[r2SCANh] monoclinic zinc metatitanate (ZnTiO3) (space group P2_1/c, monoclinic) (remark: without LO-TO splitting): highest phonon wavenumber at q = 0 (without LO–TO splitting) = 746 cm^-1
[r2SCAN+D4] claudetite (arsenic(III) oxide) (space group P2_1/c, monoclinic) (remark: without LO-TO splitting): highest phonon wavenumber at q = 0 (without LO–TO splitting) = 856 cm^-1; vs experiment: highest zone-centre phonon = 814 cm⁻¹ (Raman)
[PBE0] double perovskite strontium aluminum tantalate (remark: without LO-TO splitting): highest phonon wavenumber at q = 0 (without LO–TO splitting) = 880 cm^-1
[r2SCAN meta-GGA] orthorhombic Bi24V2O41 (space group P222, orthorhombic) (remark: without LO-TO splitting): highest phonon wavenumber at q = 0 (without LO–TO splitting) = 819 cm^-1